Simulation summary

crystal	space group	case	theory	remark	RI	Δn	experiment
iron pyrite (FeS$_2$)	-	-	RPBE	of the electrons alone, at long wavelengths	4.52	0.000	refractive index 2.5 (pyrite type, at 496 nm)
2H-MoSe$_2$	-	-	BLYP	it relaxed far from the starting structure; of the electrons alone, at long wavelengths	2.72	1.82	refractive index 4.8 (2H, at 630 nm, Kramers-Kronig reflectivity), size of the birefringence 1.44 (layered, uniaxial, at 1550 nm, optically negative, spectroscopic ellipsometry)
chalcostibite CuSbS$_2$	-	cell and ions relaxed in r2SCAN+rVV10	r²SCAN+rVV10 with independent particles and HSE06's gap	at long wavelengths	3.35	0.137	-
CsCl-type CsBr	-	cell and ions relaxed in r2SCAN+rVV10	r²SCAN+rVV10 with independent particles and HSE06's gap, at long wavelengths	-	1.75	0.000	refractive index 1.66 (typical value)
B1 RbF	-	with r2SCAN cell and atomic positions	r²SCAN with independent particles and r²SCAN's gap, at 589 nm	-	1.47	0.000	refractive index 1.397 (at 589 nm)
BN	F-43m	-	LDA	of the electrons alone, at long wavelengths	2.14	0.000	refractive index 2.1 (zinc blende, 300 K, infrared); BN (hexagonal layered (hBN), P63/mmc): size of the birefringence 0.9 (single crystal, at 250 nm, optically negative, imaging spectroscopic ellipsometry)
YVO4	I41/amd	-	HSE06	of the electrons alone, at long wavelengths	1.93	0.177	refractive index 2.1 (tetragonal, single crystal, average index), size of the birefringence 0.23 (tetragonal, single crystal, at 589 nm)
spinel CoCr2O4	Fd-3m	on the r2SCAN+rVV10 structure	HSE06	on the structure from r²SCAN+rVV10, of the electrons alone, at long wavelengths	2.18	0.000	-
hexagonal Cs$_2$W$_3$O$_{12}$Te	P6$_3$	-	B3LYP	of the electrons alone, at long wavelengths	1.92	0.155	-
langasite-type TaGa$_3$Ca$_3$Si$_2$O$_{14}$	-	-	revPBE+D3	of the electrons alone, at long wavelengths	1.87	0.0822	-
rock-salt NaF	-	with r2SCAN cell and atomic positions	r²SCAN with independent particles and r²SCAN's gap, at 589 nm	-	1.36	0.000	refractive index 1.328 (at 486 nm)
Al$_2$ZnO$_4$ spinel	Fd$\bar{3}$m	-	LDA	of the electrons alone, at long wavelengths	1.85	0.000	refractive index 1.8 (gahnite, at 589 nm)